formula, symmetry, observed, method, remark, calculated band gap [eV]
Cs2Te, #194, Cs2Te (Pnma): band gap = 3.3 eV, hybrid DFT (HSE06), -, 2.57
Ac2TiO2N2, #139, -, r2SCANh, -, 1.41
Li3NO4, #31, -, DFT (r2SCAN), -, 6.22
LiFeRuO4, #74, -, r2SCAN+U, -, 0.52
P2NBrCl6, #15, -, r2SCAN+D4, -, 2.32
LaLuS3, #62, -, hybrid DFT (HSE06), -, 3.38
TbPtGe, #62, -, DFT-PBE, 4f levels left out, 0.00
Cs2AuTaS4, #70, -, HSEsol, -, 3.14
Tl2Hg3Se4, #62, Tl2Hg3Se4 (C2/c): optical gap = 1.57 eV (at an unstated temperature), hybrid DFT (HSE06), -, 1.52
CNCl3, #19, -, r2SCAN+D4, -, 4.35
Li2MgS2, #115, -, hybrid DFT (HSE06), -, 4.36
ordered SnSe0.5S0.5, #11, -, hybrid DFT (HSE06), -, 0.85
K2LiYBi2, Ibam, -, hybrid DFT (HSE06), -, 1.30
Ba2SiO3(CO3), #1, -, hybrid DFT (HSE06), -, 6.46
TaOF3, #63, -, hybrid DFT (HSE06), -, 4.85
Nb3B, #223, -, DFT (r2SCAN), -, 0.00